Compound, Symmetry, System, Theory, Calculated smallest direct gap [eV], observed
Al1 Ga3 O6, Cm, +4.5% shear deformation between [100] and [010], rSCAN, 3.075, "Al0.5Ga1.5O3 (alloy, monoclinic beta, C2/m): band gap 5.15 eV (film, XPS energy loss onset)"
rocksalt AgI, -, "+1.6% (001) biaxial strain, out-of-plane dimension fixed", HSE06@PBE, 3.414, unstrained AgI (P63mc): band gap 2.8 eV
C2 Ge1 Si1, P3m1, -, PBE0, 4.868, -
tetragonal PbTiO₃, P4mm, uniaxially strained by +2.4% along [110], HSE, 3.220, -
Bi1 Ca2 O6 Ta1, I4/m, -, HSE06@PBE, 3.616, -
SnTiS4, P-3m1, -, GW (G0W0 from PBEsol), 1.575, -
Sc4InN5, I4/mmm, +1.5% biaxial strain in the (001) plane, GGA-PBEsol, 0.215, -
α-MgSO₄, -, "-2.25% uniaxial deformation along [010], cell otherwise fixed", r²SCAN, 6.860, -
RbBe2BO3F2, R32, "-3% uniaxial strain along [0001], other dimensions held", HSE06@PBE, 8.116, unstrained RbBe2BO3F2 (R32): optical gap 8.18 eV (UV absorption edge)
2H-SnS₂, P3̄m1, ε_biax = -0.8% in the (0001) plane, LDA, 1.769, unstrained SnS2 (P-3m1): smallest direct gap 2.88 eV (optical measurement)
O6 Pb2 Ti1 Zr1, Pmm2, Pmm2 starting configuration, mBJ, 2.900, -
Ba2 O4 Pb1, Pbam, -, HSE06@PBE, 2.828, -